Ag2CdSiS3Se (Cm), substitutional I on the Se site (I_{Se}), 1 out of 4 by r²SCAN+rVV10 (remark: doubtful: it includes the strain energy of another functional's geometry) => ΔE_sub 1.44 eV
YNiP2 (I-4m2) by r²SCAN+rVV10 => volume 16.4 Å3/atom
ReO3-type uranium trioxide by GAM => volume 18.0 Å3/atom; vs experiment: volume = 18.06 Å³/atom (diffraction)
K2CoSnO4 (I-4), neutral K vacancy (site 2 of 2), 32-atom cell by r2SCAN => net magnetic moment of the simulation cell (spin only) 13 μ_B, max. atomic spin moment ms 2.735 μ_B
CaSn2S5 (Pmmn), sheet, 3 layers by r²SCAN+D3(BJ) => mean nearest-neighbour (NN) spacing 2.427 angstrom, thickness between the outermost atoms 23.94 angstrom, mean interlayer distance 8.721 angstrom
TaNb6 (I4/mmm) by r2SCAN => lattice parameter a 3.303 angstrom, lattice parameter c 23.13 angstrom, ρ 9.720 g/cm^3, mean nearest-neighbour (NN) spacing 2.858 angstrom, minimum distance between any two atoms 2.854 angstrom
InAlS2 (Ima2), (010) surface, 18.0 Å film by r2SCAN => theoretical E_gap 1.60 eV
Ni3AuBi8 (0001) surface (R-3), film thickness 3.7 Å by r2SCAN => electron work function 3.93 eV
Sc4TiIr5 (110) surface (P4/mmm), film thickness 4.4 Å by HSE06 (remark: doubtful: it includes the strain energy of another functional's geometry) => surface formation energy 1.97 J m⁻²
NaPbIrH6 (110) surface (F-43m), film thickness 10.4 Å by HSE06 => theoretical E_gap 2.94 eV
beta-TaNO (P21/c), Zr substituting for Ta, 1 in 8 by vdW-DF3-opt2 (remark: doubtful: it includes the strain energy of another functional's geometry) => ΔE_sub 0.33 eV
Co3PdNi2 (P3m1) by PBEsol => volume 11.3 Å3/atom
Al5InGa2Te2Se6 (Pm) by HSE06+D3(BJ) => theoretical E_gap 1.20 eV
Ti4CdAg (Pmmn) by HSE06 => theoretical E_gap 0.00 eV
Au2In3Sn (P-4m2), neutral In monovacancy (V_{In}) (site 3 of 3), 24-atom supercell by HSE06 => near-Fermi-level density of states (DOS, window half-width ≈ 0.4 eV) 0.301 states/eV per atom
lithium platinate (C2/m) by HSE06 => theoretical largest energy gap near the Fermi level 3.808 eV, theoretical highest occupied to lowest unoccupied eigenvalue gap 3.808 eV; vs experiment: band gap = 2.3 eV (UV-visible reflectance)
UAuSn (P63/mmc), (11-20) surface, 10.0 Å film by BEEF-vdW => magnetic moment 1.06 μB/atom
Ga3PSb2 (P3m1), neutral Sb monovacancy (V_{Sb}) (site 2 of 2), 24-atom supercell by LAK => near-Fermi-level density of states (DOS, window half-width ≈ 0.4 eV) 0.131 states/eV per atom
HgZn4S3Te2 (010) surface (Cm), film thickness 4.1 Å by HSE06 => conduction band minimum below the vacuum level 3.06 eV
β-gallium(II) sulfide (P63/mmc), substitutional Sb on the S site (Sb_{S}), 1 out of 16 by r²SCAN+D3(BJ)-ATM => ΔE_sub 2.98 eV
Pb2SSe (110) surface (I41/amd), film thickness 8.5 Å by HISS+SOC => theoretical min. direct gap 1.538 eV; vs experiment: bulk PbS0.5Se0.5 (alloy, Fm-3m): band gap = 0.33 eV (300 K)
PtRh2S4 (I41/amd), substitutional Sb on the S site (Sb_{S}), 1 out of 16 by HSE06 => near-Fermi-level density of states (DOS, window half-width ≈ 0.4 eV) 0.374 states/eV per atom
arsenic trioxide (C2), sheet, layer count 4 by HSE06+D3 => mean nearest-neighbour (NN) spacing 1.774 angstrom, thickness between the outermost atoms 15.57 angstrom, mean interlayer distance 4.647 angstrom
NiBiO4 (110) surface (I41md), film thickness 7.1 Å by HSE06 => theoretical E_gap 1.49 eV